Simulation summary

According to AM05, the InY$_3$Mg$_2$ (1 1 0) surface (space group P4/mmm) (d$_{slab}$ = 10.6 Å) (remark: doubtful: it includes the strain energy of another functional's geometry) has a γ$_{surf}$ of 1.14 J/m^2.
At the HSE level, a 2D sheet of TlCaBr$_3$ shows a calculated width of the largest electronic gap close to E$_F$ of 4.810 eV and a calculated occupied-unoccupied gap of 4.810 eV.
According to BEEF-vdW, the (001) surface of Cu4MnTe4 (space group I-42m) (17.7 Å film) has a total magnetic moment per atom of 0.35 μ_B/atom.
Measurements on undoped AlCuTe2 (I-42d) find a band gap of 2.06 eV. According to GAM, a Pd substitutional on Cu (Pd$_{Cu}$) in AlCuTe$_2$ (space group I$\bar{4}$2d) (1 out of 8) has a calculated width of the largest electronic gap close to E$_F$ of 0.845 eV and a calculated occupied-unoccupied gap of 0.000 eV.
At the PET-OMAD-S (machine-learned potential) level, Ga$_2$AlCuIr$_4$ (space group Amm2) shows a formation energy of -0.42 eV per atom.
At the MACE-MPA-0 (machine-learned potential) level, Ga$_5$N$_2$As$_2$Sb (space group R3m) shows an elastic modulus C$_{44}$ of 22.45 GPa, a VRH Poisson's ratio of 0.368, a longitudinal sound speed in the polycrystalline material of 4.182 km/s, a polycrystalline transverse sound velocity of 1.911 km/s and a Debye temperature Θ$_D$ from the average sound velocity of 238.7 K.
According to HSE, a Hf substitutional on Zr (Hf$_{Zr}$) (site 2 of 2) in WTa$_2$Zr$_2$C$_5$ (space group Cm) (1 out of 6) has a substitution energy E$_{sub}$ of -0.06 eV.
According to HSE, the GaCoRuMn (1 1 0) surface (space group F$\bar{4}$3m) (d$_{slab}$ = 6.1 Å) (remark: doubtful: it includes the strain energy of another functional's geometry) has a γ$_{surf}$ of 1.48 J/m^2.
At the r²SCAN level, Ga$_2$SrO$_4$ (space group Fd$\bar{3}$m) shows a VRH Poisson's ratio of 0.419.
At the GLLB-SC level, HgMgTe$_2$ (space group Pmn2$_1$) shows a hole effective mass (harmonic mean over directions) of 0.458 mₑ.
According to r2SCAN+rVV10, the Be$_2$SrN$_2$ (1 0 0) surface (space group I4/mcm) (d$_{slab}$ = 11.2 Å) has an ionisation energy of 4.92 eV.
At the GGA-PBEsol level, Sc$_4$CSe$_3$ (space group I4/mmm) shows a bulk modulus K of 95 GPa.
At the r2SCAN+SOC level, a neutral Mo vacancy defect (v$_{Mo}$) in Cr$_4$Mo (space group I4/m) (cell size N$_{atoms}$ = 25) (remark: doubtful: the average over energy may be far from the value at the Fermi level itself, and can even change the other way) shows a density of electronic states g(E) within roughly 0.4 eV on either side of the Fermi level of 0.744 states/eV per atom.
According to r2SCAN+rVV10, LaTl5S4 (space group P-1) has a calculated width of the largest electronic gap close to E$_F$ of 0.799 eV and a calculated occupied-unoccupied gap of 0.799 eV.
According to GGA-PBEsol, a Sb substitutional on Pt (Sb$_{Pt}$) (11-fold site) in Pt$_2$Si (space group P31m) (1 out of 18) has a density of electronic states g(E) within roughly 0.4 eV on either side of the Fermi level of 0.202 states/eV per atom.
At the r²SCAN level, the MoV$_2$O$_6$ (0 0 1) surface (space group P4$_2$/mnm) (d$_{slab}$ = 4.1 Å) shows a calculated bandgap of 0.00 eV.